DFT results

D022 NbPd3 in I4/mmm by r2SCAN → volume per atom 15.3 A^3/atom; vs observed: volume 14.90 Å³/atom (diffraction)
As3In4Sb in I-42m, tetragonal by PET-OMAD-S (machine-learned potential) → K0 51 GPa
cubic gallium monoarsenide by GW (G0W0 from PBE) → calculated bandgap 1.35 eV; vs observed: band gap 1.42 eV (cubic, direct)
Ir3Pt in Pm-3m by PBE (remark: doubtful: it includes the strain energy of another functional's geometry) → mixing energy relative to Pt and Ir in the Fm-3m structure 95.44 meV/atom
Al4As3P in R3m, rhombohedral by PET-OMat-S (machine-learned potential) → K0 71 GPa
Al2CuNi in P4/mmm, tetragonal, on the lattice of RuCuAl2 by PBEsol → DOS near EF (about ±0.2 eV) 0.275 states/eV per atom, average vF 8.343 10⁵ m/s, directionally averaged bare plasma frequency 6.691 eV, ħω_p,ab 6.872 eV, c-axis Drude plasma frequency 6.314 eV, direction-averaged ρλ 10.41 10⁻¹⁶ Ω m²
BLuRh3 in Pm-3m, cubic by PBEsol → DOS near EF (about ±0.2 eV) 0.651 states/eV per atom, directionally averaged bare plasma frequency 3.796 eV, direction-averaged ρλ 11.96 10⁻¹⁶ Ω m²
vacancy-ordered double perovskite cesium chlorostannate by r2SCAN → electron effective mass 0.60 m_e
NaNbSe2 in P63/mmc, hexagonal by PBE0@PBE → calculated bandgap 1.48 eV
c-boron monoarsenide, -2.4% biaxial strain in the (001) plane by PBE+D3 → harmonic average of the effective mass of holes over crystal directions 0.228 m_e, strain energy 15.97 meV/atom, mean in-plane stress σ∥ (positive = tensile) -8.031 GPa
sphalerite-type cadmium(II) selenide, -0.5% biaxial strain in the (001) plane by RPBE → electron effective mass 0.06 m_e; vs observed: CdSe (F-43m): electron mass 0.119 m_e (film, doped, 10.5 nm, 4.2 K, cyclotron resonance)
tetragonal LaVO4 in I41/amd by PET-OMAD-S (machine-learned potential) → elastic tensor component C44 20.09 GPa, maximum zone-centre phonon frequency ω_max of the modelled cell 842.2 1/cm, ν_VRH 0.286, aggregate compressional wave velocity VP 4.696 km/s, aggregate shear-wave velocity VS 2.571 km/s, θD^el 342.6 K
B2 rhodium aluminide by PBEsol → K0 213 GPa
cristobalite-type BPO4 in I-4, +3% biaxial strain in the (100) plane by GLLB-SC → harmonic average of the effective mass of holes over crystal directions 4.286 m_e
rock-salt SrO in Fm-3m by PBEsol → electron effective mass 0.50 m_e; vs observed: electron mass 0.77 m_e (polaron, Hall mobility)
TiTaCu2 in Fm-3m by r2SCAN → ρ_calc 10.18 g cm⁻³, ⟨dNN⟩ 2.662 Å, unit-cell parameter a 6.147 Å, mean Cu-site bond distance (CN = 8) 2.662 Å